With PET-OMat-S+D3(BJ) (machine-learned potential), we obtain for ordered Hg0.5Zn0.5S (#156) (-3.6% biaxial strain in the (0001) plane) (remark: without LO-TO splitting) a highest optical phonon frequency at Γ of 358 cm^-1. Calculations on TaNbC2 (Pmma) with PET-OMat-S (machine-learned potential) (remark: without LO-TO splitting) yield a highest optical phonon frequency at Γ of 651 cm^-1. With DFT (PBEsol), we obtain for LuY (Pm-3m) (remark: without LO-TO splitting) a highest optical phonon frequency at Γ of 128 cm^-1. With DFT (PBE), we obtain for a sheet of SnSe2 (-1.5% biaxial strain in its plane) (remark: without LO-TO splitting) a highest optical phonon frequency at Γ of 260 cm^-1. With DFT (PBEsol), we obtain for a sheet of SnS2 (+2% uniaxial strain along a shortest lattice vector) (remark: without LO-TO splitting) a highest optical phonon frequency at Γ of 352 cm^-1. Calculations on zinc-blende InSb (F-43m) (+3% biaxial strain in the (001) plane) with DFT (PBEsol) (remark: doubtful: differences from other cells or methods may come from unequal k-meshes, smearings or other settings; without LO-TO splitting) yield a highest optical phonon frequency at Γ of 168 cm^-1. In experiments on unstrained InSb (zincblende, F-43m), the highest zone-centre phonon is 179.6 cm⁻¹ (300 K, polarized micro-Raman). With MACE-MPA-0 (machine-learned potential), we obtain for Ti3VCN3 (#38) (remark: without LO-TO splitting) a highest optical phonon frequency at Γ of 637 cm^-1. Calculations on TlGeI3 (#11) with PET-OMat-S (machine-learned potential) (remark: without LO-TO splitting) yield a highest optical phonon frequency at Γ of 138 cm^-1. Calculations on Na2AlBC2 (#187) (at 6 GPa) with DFT (PBEsol) (remark: without LO-TO splitting) yield a highest optical phonon frequency at Γ of 1014 cm^-1. With PET-OMat-S (machine-learned potential), we obtain for rocksalt CrN (#225) (remark: not the ground state; without LO-TO splitting) a highest optical phonon frequency at Γ of 187 cm^-1. Measurements on CrN (Fm-3m) find a highest zone-centre phonon of 403 cm⁻¹ (film, 300 K, far-infrared ellipsometry). Calculations on L12 Au3Ni (Pm-3m) (at 6 GPa) with DFT (PBEsol) (remark: without LO-TO splitting) yield a highest optical phonon frequency at Γ of 193 cm^-1. Calculations on Cd3S2Se (#156) (-1% biaxial strain in the (0001) plane) with DFT (PBE) (remark: without LO-TO splitting) yield a highest optical phonon frequency at Γ of 281 cm^-1. With DFT (PBEsol), we obtain for Sn4SeTe3 (P4/mmm) (remark: without LO-TO splitting) a highest optical phonon frequency at Γ of 118 cm^-1. Calculations on ordered LiCl0.5Br0.5 (#166) (+0.75% shear strain between [1-100] and [0001]) with DFT (PBE) (remark: without LO-TO splitting) yield a highest optical phonon frequency at Γ of 369 cm^-1. With DFT (PBEsol), we obtain for ordered In0.5Al0.5N (#156) (+1.6% biaxial strain in the (0001) plane, other dimensions held) (remark: without LO-TO splitting) a highest optical phonon frequency at Γ of 680 cm^-1. With r2SCAN+D3(BJ), we obtain for BiTeBr (#186) (on the lattice of BiTeCl) (remark: without LO-TO splitting) a highest optical phonon frequency at Γ of 173 cm^-1. Experiment gives BiTeBr (ambient-pressure layered phase, BiTeI type, P3m1) a highest zone-centre phonon of 152 cm⁻¹ (single crystal, 300 K, Raman spectroscopy).